LiBr (P6₃/mmc) (-3% biaxial strain in the (10-10) plane, other dimensions held) was studied in DFT (PBE), where its lowest optical phonon frequency at Γ (imaginary shown as negative) equals 80.50 cm^-1 and its orientationally averaged electronic relative permittivity ε_r,∞ equals 3.548. In the lab, unstrained LiBr (Fm-3m) shows an electronic permittivity of 3.19 (square of refractive index, labelled sodium D line).
Ga₂InAlO₆ (R3) was studied in MACE-MPA-0 (machine-learned potential), where its lowest optical phonon frequency at Γ (imaginary shown as negative) equals 142.9 cm^-1.
Pd6TlBBi (P-6) was studied in SevenNet-l3i5 (machine-learned potential), where its lowest optical phonon frequency at Γ (imaginary shown as negative) equals -52.87 cm^-1.
Sr3SnTi2O9 (P4/mmm) was studied in MACE-MPA-0 (machine-learned potential), where its lowest optical phonon frequency at Γ (imaginary shown as negative) equals -166.7 cm^-1.
Within PET-OMat-S (machine-learned potential), MoAgCsS₄ (F4̄3m) is found to have a lowest optical phonon frequency at Γ (imaginary shown as negative) of -73.00 cm^-1.
Within DFT (PBEsol), tetragonal PbTiO3 (P4mm) (+0.8% biaxial strain in the (001) plane) is found to have a lowest optical phonon frequency at Γ (imaginary shown as negative) of 77.79 cm^-1, an orientationally averaged electronic relative permittivity ε_r,∞ of 7.350, a mean long-wavelength refractive index of 2.711 and a Δn (n_e − n_o) of -0.100. Measurements on unstrained PbTiO3 (P4mm) find an electronic permittivity of 7 (300 K). Measurements on unstrained PbTiO3 (tetragonal, P4mm) find a refractive index of 2.75 (at 589 nm).
Within DFT (PBEsol), WC-type NbN (at 8 GPa) is found to have a lowest optical phonon frequency at Γ (imaginary shown as negative) of 546.4 cm^-1.
Within PBE+D3(BJ), 3R-WS₂ (R3m) (at 3 GPa) is found to have a lowest optical phonon frequency at Γ (imaginary shown as negative) of 302.6 cm^-1 and an orientationally averaged electronic relative permittivity ε_r,∞ of 12.61. Experiment gives WS2 (3R, R3m) at ambient pressure an electronic permittivity of 6.8 (along c, from reflectance at 0.83 um, at liquid-nitrogen temperature).
Within GFN1-xTB (tight binding), MoSSe (P6̄m2) (-0.8% uniaxial strain along [1-100]) (remark: doubtful: it relaxed to a cell whose proportions differ from the given one's by over 8%) is found to have a lowest optical phonon frequency at Γ (imaginary shown as negative) of 18.48 cm^-1.
Within DFT (PBEsol), Hg5Se2Te3 (I-4m2) is found to have a lowest optical phonon frequency at Γ (imaginary shown as negative) of 16.56 cm^-1.
AlYO₃ (R3̄c) (-1.5% biaxial strain in the (0001) plane) was studied in DFT (PBE), where its lowest optical phonon frequency at Γ (imaginary shown as negative) equals -52.11 cm^-1, its orientationally averaged electronic relative permittivity ε_r,∞ equals 4.234, its mean long-wavelength refractive index equals 2.058 and its Δn (n_e − n_o) equals -0.038. In the lab, unstrained AlYO3 (Pnma) shows a refractive index of 1.95 (298 K, Ce-activated) and a size of the birefringence of 0.017 (single crystal, at 589 nm). In the lab, unstrained AlYO3 (orthorhombic distorted perovskite (Pbnm), Pnma) shows an electronic permittivity of 3.677 (single crystal, along a, 300 K, spectroscopic ellipsometry).
Within MACE-MPA-0 (machine-learned potential), Nb₂Hg₂O₇ (Fd3̄m) (+0.5% biaxial strain in the (001) plane) is found to have a lowest optical phonon frequency at Γ (imaginary shown as negative) of -141.4 cm^-1.